{"formula": "B1 Re3", "sg": "Cmcm", "xc": "GGA-PBE", "maximum first-shell bond length around rhenium [angstrom]": 2.248}
{"formula": "Br2 N2 Ti1 Zr1", "sg": "Pmm2", "case": "on the lattice of ZrTiN2Cl2", "xc": "PBE+D3(BJ)", "remark": "doubtful", "direction-averaged optical dielectric constant": 8.209}
{"formula": "Cl1 Cs1 Ge1 I2", "sg": "Pmmm", "xc": "GGA-PBE", "theoretical band gap [eV]": 1.8}
{"formula": "rutile HfO₂", "sg": "P4₂/mnm", "lab value": "HfO2 (PbCl2 type, Pnma): bulk modulus = 340 GPa", "xc": "LDA", "bulk modulus K [GPa]": 243}
{"formula": "Hf1 Mo2 Ti1", "sg": "P2/m", "case": "at 3 GPa", "xc": "GGA-PBEsol", "density of states N(E) averaged over approximately EF ± 0.2 eV [states/eV per atom]": 1.076}
{"formula": "Co1 F7 Li2 V1", "sg": "Imma", "xc": "PBE+U", "lattice constant a [angstrom]": 7.638, "unit cell dimension b [angstrom]": 10.29, "lattice parameter c [angstrom]": 6.867}
{"formula": "bronze-phase TiO₂", "lab value": "TiO2 (anatase, I41/amd): hole mass = 0.8 m_e", "xc": "optB88-vdW", "directionally averaged hole effective mass (harmonic mean) [mₑ]": 3.682}
{"formula": "Cd4 Se3 Te1", "sg": "Cm", "case": "+1.12% shear strain between [010] and [100]", "xc": "GGA-PBEsol", "ΔE vs. the undeformed cell [meV atom⁻¹]": 0.128, "shear stress τ [GPa]": 0.123}
{"formula": "ZnSiN2", "sg": "P3m1", "xc": "GGA-PBEsol", "theoretical lowest direct bandgap [eV]": 0.718}
{"formula": "alpha-Ti", "xc": "GGA-PBE", "density of states N(E) averaged over approximately EF ± 0.2 eV [states/eV per atom]": 1.083, "Fermi velocity averaged over the Fermi surface [10⁵ m/s]": 2.581}
{"formula": "Pd1 Pt1 Ru3 Si5", "sg": "P4mm", "xc": "GGA-PBE", "remark": "doubtful", "density of states N(E) averaged over approximately EF ± 0.2 eV [states/eV per atom]": 0.263}
{"formula": "Mo2 Se3 Te1", "sg": "P3m1", "xc": "PBE+D3(BJ)", "remark": "doubtful", "static relative permittivity": 16}
{"formula": "As2 Ga3 P1", "sg": "Pmn2₁", "xc": "GGA-PBEsol", "lattice constant a [angstrom]": 3.952, "unit cell dimension b [angstrom]": 11.87, "lattice parameter c [angstrom]": 5.570, "D_calc [g cm⁻³]": 4.959, "average distance from each atom to its closest neighbor [angstrom]": 2.398}
{"formula": "Al1 As1 B1 N1", "sg": "P6̄m2", "case": "on the lattice of AlBNP", "xc": "PBE+D3(BJ)", "lowest zone-centre optic mode frequency (negative when imaginary) [cm⁻¹]": -202.8}
{"formula": "O7 Sn2 Sr3", "sg": "Cmcm", "xc": "GGA-PBEsol", "theoretical band gap [eV]": 2.4}
{"formula": "MgZn2O3", "sg": "Cm", "lab value": "MgZn2O3 (alloy, P63mc): band gap = 3.99 eV (film, optical transmission)", "xc": "LDA", "theoretical lowest direct bandgap [eV]": 1.487}